VWN2 (space group Imm2) (-3% uniaxial strain along [100], other dimensions held) was studied in r²SCAN, where its calculated energy gap equals 0.00 eV.
Sr2HfZrO6 (space group P4/mmm) (under an applied pressure of 10 GPa) was studied in GW (G0W0 from PBE), where its calculated energy gap equals 5.30 eV.
Within HSE06@PBE, a nanosheet of BiSbSTe2 (isotropic in-plane strain of +4.5%) is found to have a calculated energy gap of 0.82 eV.
Within GW (G0W0 from PBE), calcium titanate (CaTiO3) (space group R3m) is found to have a calculated energy gap of 4.06 eV. Experimentally, CaTiO3 (Pnma) has a band gap of 3.24 eV (powder, diffuse reflectance).
Within LAK, ScInAlN3 (space group C2/m) is found to have a calculated energy gap of 2.94 eV.
Within GGA-PBEsol, BaCaTi2O6 (space group Fm-3m) (constrained to the BaSrTi2O6 lattice) is found to have a calculated energy gap of 1.76 eV.
Within HSE06@PBE, ZrO2 (space group P42/nmc) (at 2 GPa) is found to have a calculated energy gap of 6.07 eV. When ZrO2 (tetragonal, P42/nmc) at ambient pressure is measured, the band gap is 5.8 eV.
beta-tin monosulfide (space group Cmcm) (uniaxial strain ∥ [001]: +2.4%) was studied in GW (G0W0 from PBE), where its calculated energy gap equals 0.74 eV. Measurements on unstrained SnS (phase not stated) find a band gap of 1.1 eV (indirect, bulk).